{"compound": "ScNaS₂", "space_group": "R3̄m, #166", "method": "PBEsol on HSE06 bands + SOC", "electron mobility at 300 K (mean over directions) [cm²/(V s)]": 36.64, "electron mobility at 300 K (in the basal plane) [cm²/(V s)]": 41.99, "electron mobility at 300 K (along c) [cm²/(V s)]": 25.95, "hole mobility at 300 K (mean over directions) [cm²/(V s)]": 33.02, "hole mobility at 300 K (in the basal plane) [cm²/(V s)]": 45.88, "hole mobility at 300 K (along c) [cm²/(V s)]": 7.291}
{"compound": "ZrS₃ (zirconium trisulfide)", "space_group": "P2₁/m, #11", "system": "uniaxial strain ε = +1.5% along [100]", "method": "PBEsol on HSE06 bands + SOC", "electron mobility at 300 K (mean over directions) [cm²/(V s)]": 48.50, "electron mobility at 300 K (along the stress) [cm²/(V s)]": 44.65, "electron mobility at 300 K (across the stress, on average) [cm²/(V s)]": 50.43, "hole mobility at 300 K (mean over directions) [cm²/(V s)]": 25.93, "hole mobility at 300 K (along the stress) [cm²/(V s)]": 29.82, "hole mobility at 300 K (across the stress, on average) [cm²/(V s)]": 23.98, "measured": "ZrS3 (P21/m): electron mobility 10.3 cm²/(V s) (2.3e+16 carriers per cm³, 289 K, Hall mobility, Hall effect)"}
{"compound": "gamma-indium monoselenide", "system": "uniaxial strain ε = -0.8% along [112̄0]", "method": "PBEsol on HSE06 bands + SOC", "electron mobility at 300 K (mean over directions) [cm²/(V s)]": 1017, "electron mobility at 300 K (along the stress) [cm²/(V s)]": 848.5, "electron mobility at 300 K (across the stress, on average) [cm²/(V s)]": 1101, "hole mobility at 300 K (mean over directions) [cm²/(V s)]": 118.8, "hole mobility at 300 K (along the stress) [cm²/(V s)]": 36.32, "hole mobility at 300 K (across the stress, on average) [cm²/(V s)]": 160.1, "measured": "InSe (R3m): electron mobility 1390 cm²/(V s) (3.2e+14 carriers per cm³, in the basal plane, 295 K, Hall mobility, Hall effect); unstrained InSe (phase not stated): hole mobility 5 cm²/(V s)"}
{"compound": "YGaN2", "space_group": "P-4m2", "system": "+0.5% uniaxial strain along [100]", "method": "PBEsol on HSE06 bands + SOC", "remark": "doubtful", "electron mobility at 300 K (mean over directions) [cm²/(V s)]": 645.0, "electron mobility at 300 K (along the stress) [cm²/(V s)]": 658.4, "electron mobility at 300 K (across the stress, on average) [cm²/(V s)]": 638.4}
{"compound": "ordered Si₀.₅Ge₀.₅", "space_group": "P6̄m2, #187", "method": "PBEsol on HSE06 bands + SOC", "remark": "doubtful", "electron mobility at 300 K (mean over directions) [cm²/(V s)]": 246.6, "electron mobility at 300 K (in the basal plane) [cm²/(V s)]": 268.0, "electron mobility at 300 K (along c) [cm²/(V s)]": 203.7, "hole mobility at 300 K (mean over directions) [cm²/(V s)]": 4621, "hole mobility at 300 K (in the basal plane) [cm²/(V s)]": 5906}
{"compound": "gamma-triphosphorus pentanitride", "system": "uniaxial strain ε = -3% along [100]", "method": "PBEsol on HSE06 bands + SOC", "remark": "doubtful", "electron mobility at 300 K (mean over directions) [cm²/(V s)]": 38.41, "electron mobility at 300 K (along the stress) [cm²/(V s)]": 52.68, "electron mobility at 300 K (across the stress, on average) [cm²/(V s)]": 31.28, "hole mobility at 300 K (mean over directions) [cm²/(V s)]": 37.52, "hole mobility at 300 K (across the stress, on average) [cm²/(V s)]": 45.97}
{"compound": "wurtzite zinc telluride", "system": "+5.4% [11̄00]/[112̄0] shear strain", "method": "PBEsol on HSE06 bands + SOC", "electron mobility at 300 K (mean over directions) [cm²/(V s)]": 1251, "hole mobility at 300 K (mean over directions) [cm²/(V s)]": 197.1, "measured": "unstrained ZnTe (zinc blende, F-43m): hole mobility 100 cm²/(V s) (approximate); unstrained ZnTe (zincblende, F-43m): electron mobility 340 cm²/(V s) (300 K)"}
{"compound": "rocksalt cadmium sulphide", "space_group": "Fm3̄m, #225", "method": "PBEsol on HSE06 bands + SOC", "remark": "doubtful: the k-mesh, or the interpolation on it, may be too coarse", "electron mobility at 300 K (mean over directions) [cm²/(V s)]": 194.4, "electron mobility at 300 K (along the stress) [cm²/(V s)]": 194.4, "electron mobility at 300 K (across the stress, on average) [cm²/(V s)]": 194.4, "measured": "CdS (wurtzite, P63mc): electron mobility 340 cm²/(V s)"}